DFT results

DFT-LDA gives Na₂InAl (F-43m) a DOS within ~0.2 eV of EF of 0.215 states/eV per atom and an average vF of 6.553 10⁵ m/s.
AM05 gives B2 PtAl (Pm-3m) a DOS within ~0.2 eV of EF of 0.341 states/eV per atom.
PBEsol+D3(BJ) gives Sn₂PbSi (Pmm2) (-1.5% biaxial strain in the (001) plane) (remark: doubtful) a DOS within ~0.2 eV of EF of 0.137 states/eV per atom.
RPBE predicts that Sr2RuSnO6 (I4/m) has a DOS within ~0.2 eV of EF of 0.421 states/eV per atom, a DOS spin polarization near EF of -98.01 % and a maximum local spin moment of 1.400 μB.
r2SCAN meta-GGA predicts that WSnS4 (Cmmm) has a DOS within ~0.2 eV of EF of 0.381 states/eV per atom.
DFT-LDA predicts that MnCo₂Au (Pmm2) has a DOS within ~0.2 eV of EF of 0.938 states/eV per atom, an average vF of 2.268 10⁵ m/s, a DOS spin polarization near EF of -64.06 % and a maximum local spin moment of 3.471 μB.
DFT-LDA predicts that Y₂PCl₃ (P4/mmm) has a DOS within ~0.2 eV of EF of 0.249 states/eV per atom.
DFT (PBEsol) gives Si7C (Cm) a DOS within ~0.2 eV of EF of 0.112 states/eV per atom.
DFT-LDA predicts that GeBiSbTe₄ (R3m) (-1% biaxial strain in the (0001) plane) (remark: doubtful) has a DOS within ~0.2 eV of EF of 0.232 states/eV per atom.
rev-vdW-DF2 predicts that WTaSe₃Te (P3m1) (+2.4% biaxial strain in the (0001) plane) has a DOS within ~0.2 eV of EF of 0.474 states/eV per atom, an E_strain of 14.44 meV/atom and an avg. in-plane stress (+ = tension) of 4.214 GPa.
LDA (VWN) gives Nb₂Zr₂N₃ (I4/mmm) (+3.6% uniaxial strain along [110]) a DOS within ~0.2 eV of EF of 0.470 states/eV per atom.
DFT (PBEsol) predicts that Hf₂TiC₃ (Immm) has a DOS within ~0.2 eV of EF of 0.147 states/eV per atom, an unscreened plasma energy averaged over polarisation directions of 3.483 eV and a directionally averaged resistivity–mean free path product of 26.61 10⁻¹⁶ Ω m².
rev-vdW-DF2 gives Ti₂VCu₃ (P3m1) (at 2 GPa) a DOS within ~0.2 eV of EF of 0.867 states/eV per atom.
r2SCAN meta-GGA predicts that NiSi2 (Fm-3m) (+2.4% biaxial strain in the (001) plane) has a DOS within ~0.2 eV of EF of 0.282 states/eV per atom and an average vF of 7.350 10⁵ m/s.
DFT (PBEsol) predicts that SrAg₂Si₂ (I4/mmm) (+1% biaxial strain in the (001) plane) has a DOS within ~0.2 eV of EF of 0.304 states/eV per atom, an E_strain of 1.375 meV/atom and an avg. in-plane stress (+ = tension) of 1.163 GPa.
rev-vdW-DF2 predicts that Ru₂FeSn (Fm-3m) has a DOS within ~0.2 eV of EF of 0.607 states/eV per atom, an average vF of 3.569 10⁵ m/s, a DOS spin polarization near EF of 52.46 %, a Voigt–Reuss–Hill shear modulus of 91.01 GPa, a polycrystalline Young's modulus (Hill) of 239.0 GPa and a C11 of 305.4 GPa.
DFT (PBEsol) predicts that iron arsenide (Pnma) (on the lattice of FeP) (remark: doubtful) has a DOS within ~0.2 eV of EF of 0.325 states/eV per atom.
DFT (PBE) gives MnRh₂Lu (Fm-3m) a DOS within ~0.2 eV of EF of 0.453 states/eV per atom, an average vF of 3.103 10⁵ m/s, a DOS spin polarization near EF of 45.25 % and a maximum local spin moment of 3.717 μB.
r2SCAN meta-GGA gives Ru (Fm-3m) a DOS within ~0.2 eV of EF of 1.044 states/eV per atom, an average vF of 7.057 10⁵ m/s, a Voigt–Reuss–Hill shear modulus of 191.8 GPa, a polycrystalline Young's modulus (Hill) of 482.8 GPa, a Voigt-Reuss-Hill Poisson ratio ν_VRH of 0.259 and a longitudinal acoustic velocity (polycrystalline average) of 6.912 km s⁻¹. Measurements on Ru (P63/mmc) find a shear modulus of 172.6 GPa, a Young's modulus of 414 GPa (static) and a Poisson's ratio of 0.245 (single crystal, Hill average of measured single-crystal constants). Measurements on Ru (hcp, P63/mmc) find a longitudinal speed of sound of 6530 m/s, or 6.53 km/s (293 K).
DFT (PBEsol) gives IrPt (Cmmm) a DOS within ~0.2 eV of EF of 1.197 states/eV per atom and an average vF of 5.593 10⁵ m/s.
DFT (PBEsol) predicts that Mn₃Ir (P6₃/mmc) (-0.8% biaxial strain in the (11-20) plane) has a DOS within ~0.2 eV of EF of 1.048 states/eV per atom, an E_strain of 2.837 meV/atom and an avg. in-plane stress (+ = tension) of -5.135 GPa.
DFT-LDA predicts that Zn3BiPAs2 (P-6m2) has a DOS within ~0.2 eV of EF of 0.156 states/eV per atom.
LAK gives Co2C (Pnnm) a DOS within ~0.2 eV of EF of 0.878 states/eV per atom.
DFT (PBEsol) predicts that NbTi₃Si₃Ge (Pm) (+2% uniaxial strain along [100]) has a DOS within ~0.2 eV of EF of 0.602 states/eV per atom, an E_strain of 2.305 meV/atom and a uniaxial stress σ (positive in tension) of 2.374 GPa.
DFT (PBEsol) predicts that AgHgN (P-6m2) has a DOS within ~0.2 eV of EF of 0.117 states/eV per atom.
DFT-LDA predicts that 1T-titanium ditelluride (P-3m1) has a DOS within ~0.2 eV of EF of 0.481 states/eV per atom and an average vF of 4.612 10⁵ m/s.
DFT (PBEsol) gives TaVN2 (P4/mmm) (at 5 GPa) a DOS within ~0.2 eV of EF of 0.713 states/eV per atom and an average vF of 4.996 10⁵ m/s.
DFT (PBEsol) predicts that LaB₂ (P6/mmm) (+3% biaxial strain in the (11-20) plane, other dimensions held) has a DOS within ~0.2 eV of EF of 0.621 states/eV per atom, an average vF of 5.043 10⁵ m/s and an avg. in-plane stress (+ = tension) of 7.161 GPa.
DFT (PBEsol) predicts that Cu (Fm-3m) has a DOS within ~0.2 eV of EF of 0.296 states/eV per atom, an average vF of 10.98 10⁵ m/s, a Voigt–Reuss–Hill shear modulus of 58.59 GPa, a polycrystalline Young's modulus (Hill) of 157.1 GPa, a C11 of 204.2 GPa and a C12 of 144.3 GPa. Measurements on it find a shear modulus of 48 GPa (fcc), a Young's modulus of 117 GPa (hard temper), a C11 of 168.4 GPa (fcc) and a C12 of 122 GPa (fcc).
DFT-LDA predicts that CrMoCN (P-6m2) has a DOS within ~0.2 eV of EF of 0.377 states/eV per atom.
DFT (PBEsol) predicts that ZrPtSi₂ (Pmc2₁) (-2% uniaxial strain along [010]) has a DOS within ~0.2 eV of EF of 0.508 states/eV per atom, an E_strain of 4.066 meV/atom and a uniaxial stress σ (positive in tension) of -3.950 GPa.
LDA+SOC gives AgAl (P-6m2) (+1.6% biaxial strain in the (0001) plane) a DOS within ~0.2 eV of EF of 0.259 states/eV per atom and an average vF of 9.663 10⁵ m/s.